Simulation summary

| Formula | Space group | Case | Method | Mean atomic volume [Å³ per atom] | experiment |
|---|---|---|---|---|---|
| Pd3Ge | I4/mmm | - | r²SCAN | 15 | - |
| BaSr2Be6Al3As9 | P6_3 | - | r²SCAN | 21 | - |
| Sn7Ge3 | P2_1 | - | r²SCAN | 31 | - |
| Mn7Cu2Ga3 | Immm | - | r²SCAN | 14 | - |
| Sc8FeRu3Cd4 | Pm-3m | - | r²SCAN | 19 | - |
| YVSi | P4/nmm | - | r²SCAN | 19 | - |
| Y2S3 | R-3c | no spin | r²SCAN+rVV10 | 25 | Y2S3 (P21/m): volume 23.57 Å³/atom (293 K, diffraction) |
| W2RhZn | P4/nmm | - | r²SCAN | 15 | - |
| Co15P49 | R-3 | - | r²SCAN | 14 | - |
| YNi2Au3 | P-3m1 | - | r²SCAN | 17 | - |
| RuCu3Si3 | C2/m | - | r²SCAN | 13 | - |
| FeGeF7 | C222_1 | - | r²SCAN+U+rVV10 | 11 | - |